Cs₂CaMnF₆ [P4/mmm, #123]
functional: PBE+U
maximum atom-resolved spin moment: 4.670 μB

Sr3PbTi2O9 [P-3m1]
functional: MACE-MPA-0 (machine-learned potential)
lowest ω_opt(Γ) (< 0 if imaginary): -108.5 cm-1

Hf5Cd4Al [P4/mmm], +1% biaxial strain in the (001) plane
functional: HSE06
calculated band gap: 0.0 eV

MnIrO4 [P2/m]
functional: rVV10
volume per atom: 12 Å³ per atom

In2Al5GaTe4S4 [Cm], +2.4% biaxial strain in the (100) plane
functional: PBEsol+D3(BJ)
calculated lowest direct bandgap: 0.216 eV

Zr₃PtNiZnAl₃ [P-6, #174]
functional: MS2
density of states N(E) averaged over approximately EF ± 0.2 eV: 0.424 states/eV per atom

Nb₂IrCo [R-3m, #166]
functional: vdW-DF
remark: doubtful: it includes the strain energy of another functional's geometry
enthalpy of formation: -0.1 eV atom⁻¹

MnRhBi₃ [Cmmm, #65]
functional: PBEsol
remark: doubtful: it relaxed to a cell whose proportions differ from the given one's by over 8%
volume per atom: 24 Å³ per atom

YCrNi₄ [F-43m, #216]
functional: PET-OMat-S (machine-learned potential)
volume per atom: 14 Å³ per atom

FeNi₅Al₂ [I4/mmm, #139]
functional: PBEsol
lowest ω_opt(Γ) (< 0 if imaginary): 110.0 cm-1

BaAsP₂ [P-1, #2]
functional: r2SCAN
enthalpy of formation: -0.8 eV atom⁻¹

YAP (yttrium orthoaluminate), +0.5% (001) biaxial strain
functional: PET-MAD-S 1.6 (machine-learned potential)
volume per atom: 10 Å³ per atom
lab value: unstrained YAlO3 (P63/mmc): volume 12.34 Å³/atom (diffraction)